Computed values

Compound  Space group  Case  Theory  Remark  Result  lab value
cubic perovskite CsCaCl3  Pm-3m  -  r²SCAN+rVV10  -  cell volume per atom 31.0 A^3/atom  -
NiSi3P4  I-42m  -  DFT (PBEsol)  -  lowest zone-centre optic mode frequency (negative when imaginary) 129.8 cm-1; orientation-averaged phonon thermal conductivity at 300 K 36.00 W m-1 K-1; κL perpendicular to c at 300 K 37.12 W m-1 K-1; phonon thermal conductivity along the c-axis at 300 K 33.74 W m-1 K-1; direction-averaged lattice contribution to the thermal conductivity at 300 K with every element isotopically pure 37.23 W m-1 K-1  thermal conductivity = 10 W/(m K) (polycrystal, 300 K, PPMS thermal transport option)
LaAuGe  P6_3mc  biaxial ε∥ = -1.5%, (0001) plane  r²SCAN+SOC  doubtful  average DOS within approximately ±0.2 eV of the Fermi level 0.323 states/eV per atom  -
face-centered cubic Li  -  -  DFT (PBEsol)  -  cell volume per atom 20.2 A^3/atom  volume = 21.35 Å³/atom (diffraction)
KSe3Br  R3m  -  DFT (PBE)  without LO-TO splitting  ω_max(Γ) 286 cm-1  -
Be  P6_3/mmc  biaxial ε∥ = -0.75%, (10-10) plane  DFT (PBEsol)  -  cell volume per atom 7.7 A^3/atom  unstrained Be (P63/mmc): volume = 8.11 Å³/atom (diffraction)
O3-NaScO2  R-3m  -  DFT (PBEsol)  -  cell volume per atom 11.6 A^3/atom  volume = 11.77 Å³/atom (diffraction)
FeAg3  Pm-3m  -  EAM (force field)  not the ground state  cell volume per atom 16.0 A^3/atom  -